Simulation summary

Calculations on Sr4ZnCdAs4 [Cm, no. 8] with vdW-DF2 yield a formation energy of -1.01 eV per atom.
With LDA, we obtain for Mg3Ir2PtIn3 [P-62m, no. 189] a formation energy of -0.40 eV per atom.
Calculations on BaSrBiTaO6 [Cm, no. 8] with SCAN+rVV10 yield a formation energy of -2.81 eV per atom.
With TM, we obtain for GaAsS4 [I-4, no. 82] a formation energy of -0.34 eV per atom.
Calculations on TiTaHfAl5 [P4/mmm, no. 123] with HSE06 yield a formation energy of -0.39 eV per atom.
With vdW-DF3-opt2, we obtain for Sc2ZnAl3 [P63/mmc] a formation energy of -0.47 eV per atom.
Calculations on KTaO3 [Cmmm, no. 65] with LDA (remark: doubtful: it includes the strain energy of another functional's geometry) yield a formation energy of -3.01 eV per atom. In experiments on KTaO3 (perovskite, Pm-3m), the formation enthalpy is -1408 kJ/mol (powder, calorimetry).
Calculations on CoSnSi [P2_1/m, no. 11] with PBEsol yield a formation energy of -0.28 eV per atom.
Calculations on LaN2 [C2/c, no. 15] with SevenNet-0 (machine-learned potential) yield a formation energy of -0.94 eV per atom.
With HSE06, we obtain for SiSe2 [P4_12_12, no. 92] (remark: doubtful) a formation energy of -0.09 eV per atom. When SiSe2 (Ibam) is measured, the formation enthalpy is -180 kJ/mol (298 K, thermochemical tables).
With MS2, we obtain for TiHfSb [I4/mmm] (remark: doubtful: it includes the strain energy of another functional's geometry) a formation energy of -0.44 eV per atom.
Calculations on ScAl2Si2 [P-3m1, no. 164] with LAK yield a formation energy of -0.26 eV per atom.
Calculations on Mg2NiCu [Fm-3m] with HSE06 yield a formation energy of -0.12 eV per atom.
With r2SCAN, we obtain for Ti2HfZn [I4/mmm, no. 139] a formation energy of -0.07 eV per atom.
With HSE06, we obtain for MoRu3Cu2 [P4/mmm, no. 123] a formation energy of 0.38 eV per atom.
With LDA, we obtain for B3As2Sb [P3m1] a formation energy of 0.15 eV per atom.
With SevenNet-0 (machine-learned potential), we obtain for LiSnBr3 [P21/m] a formation energy of -1.19 eV per atom.
Calculations on La2ScRhZn2 [I4/mmm, no. 139] with PBEsol yield a formation energy of -0.38 eV per atom.
With MACE-MPA-0 (machine-learned potential), we obtain for Ca2Zn3 [Immm] a formation energy of -0.27 eV per atom.
Calculations on YPd2Zn [Fm-3m] with PBEsol yield a formation energy of -0.70 eV per atom.
Calculations on Ag4Si [Im-3m] with r2SCAN yield a formation energy of 0.19 eV per atom.
Calculations on IrSb2 [Fm-3m, no. 225] with WC yield a formation energy of -0.16 eV per atom.
Calculations on In2NiCu [P4/mmm, no. 123] with r2SCAN yield a formation energy of -0.01 eV per atom.
With LDA, we obtain for CaPbHf2O6 [Imm2, no. 44] a formation energy of -3.36 eV per atom.
Calculations on NiZnSn2O6 [R3, no. 146] with PBEsol yield a formation energy of -1.40 eV per atom.
Calculations on Mo4Se5Te3 [P3m1] with r²SCAN+rVV10+SOC yield a formation energy of -0.55 eV per atom.
With RPA@r²SCAN, we obtain for Hf2IrPd [I4/mmm] (remark: doubtful: it includes the strain energy of another functional's geometry) a formation energy of -0.80 eV per atom.
With LDA, we obtain for YNiGe2 [Amm2, no. 38] (remark: doubtful: it includes the strain energy of another functional's geometry) a formation energy of -0.40 eV per atom.
Calculations on InB3N4 [Pm, no. 6] with RPA@r²SCAN yield a formation energy of -0.51 eV per atom.
Calculations on ordered K0.2Na0.8F [R-3m, no. 166] with HSE06 yield a formation energy of -2.79 eV per atom.
Calculations on ZrTi2Pt3Si3 [P3m1, no. 156] with PET-OMat-S (machine-learned potential) yield a formation energy of -0.97 eV per atom.
Calculations on PtS [R3m, no. 160] with r2SCAN yield a formation energy of -0.16 eV per atom. Experimentally, PtS (cooperite, P42/mmc) has a formation enthalpy of -81.6 kJ/mol.